First-principles data

orthorhombic BaSr3SeTe3 (Amm2) | r²SCAN | bulk modulus B: 36 GPa
tetragonal LuCuCoP2 (I-4m2) | MACE-MPA-0 (machine-learned potential) | bulk modulus B: 148 GPa
Al3BAsP3 (Cm) | r²SCAN | bulk modulus B: 97 GPa
rhombohedral MgHfN2 (R-3m) | PBEsol | bulk modulus B: 197 GPa
triclinic BeCdSn4Zn2Te8 (P-1) | PET-OMAD-S (machine-learned potential) | bulk modulus B: 51 GPa
trigonal SnPb2P2Se6 (P3) | PBEsol | bulk modulus B: 38 GPa
cubic Rh4NiPt3Ge4 (P-43m) | HSE06 | bulk modulus B: 203 GPa
triclinic KHTe (P1) | PBEsol (remark: doubtful: the k-mesh, or the interpolation on it, may be too coarse) | bulk modulus B: 15 GPa
tetragonal BaPdInSn2 (I4mm) | MACE-MPA-0 (machine-learned potential) | bulk modulus B: 47 GPa
orthorhombic Co4NiAg3 (Cmmm) | PBEsol | bulk modulus B: 175 GPa
YTiO3 (R3c) | MACE-MPA-0 (machine-learned potential) | bulk modulus B: 150 GPa [measured: YTiO3 (orthorhombic perovskite (GdFeO3 type), Pnma): bulk modulus = 163 GPa (295 K, synchrotron powder XRD in diamond-anvil cell)]
Sc2PtNiZn4 (Amm2) | PET-OMat-S (machine-learned potential) | bulk modulus B: 100 GPa
Cd2Ge2PBiAs2 (C2) | PET-OMat-S (machine-learned potential) | bulk modulus B: 47 GPa
orthorhombic SnGeCSi5 (P222) | PBEsol | bulk modulus B: 94 GPa
Ti3Mo3Ge2Si (P-62m) | PBEsol | bulk modulus B: 188 GPa
orthorhombic Ta2WAu (Ama2) | PET-OMAD-S (machine-learned potential) | bulk modulus B: 219 GPa